First-principles data

Ca3PbSe4 (space group Pmmm); r²SCAN+rVV10; atomic volume 26.7 Å³/atom
Ba1 Mn4 O8 (space group I4/m, #87); DFT-r2SCAN; atomic volume 10.9 Å³/atom
zirconium nitride bromide (space group Pmmn, #59); r²SCAN+rVV10; atomic volume 21.5 Å³/atom; vs measured: volume 21.37 Å³/atom (diffraction)
Ca1 O12 Ti4 Y3 (space group Pm, #6); DFT-r2SCAN; atomic volume 11.4 Å³/atom
Bi1 Ca1 Sc1 (space group P4/nmm, #129); DFT-r2SCAN; atomic volume 28.8 Å³/atom
Ba4 O16 Sn11 Sr1 (space group Pm, #6); r²SCANh; atomic volume 19.6 Å³/atom
B10 Ba2 O17 (space group P-1, #2); DFT-r2SCAN; atomic volume 10.8 Å³/atom; vs measured: volume 10.64 Å³/atom (296 K, diffraction)
C32 Mg1 Ni7 O32 (space group R3, #146), no spin; r²SCAN+rVV10; atomic volume 15.8 Å³/atom
Cu63 V1 (space group Fm-3m, #225), no spin; DFT-r2SCAN; atomic volume 11.5 Å³/atom
As16 P16 Si16 Sn1 Zn15 (space group C2, #5), no spin; r²SCANh; atomic volume 20.3 Å³/atom
K3 O7 Si2 Y1 (space group P6_3/mmc, #194); DFT-r2SCAN; atomic volume 15.7 Å³/atom
Gd2 Mo1 O6 (space group C2/c, #15); DFT-r2SCAN; atomic volume 13.2 Å³/atom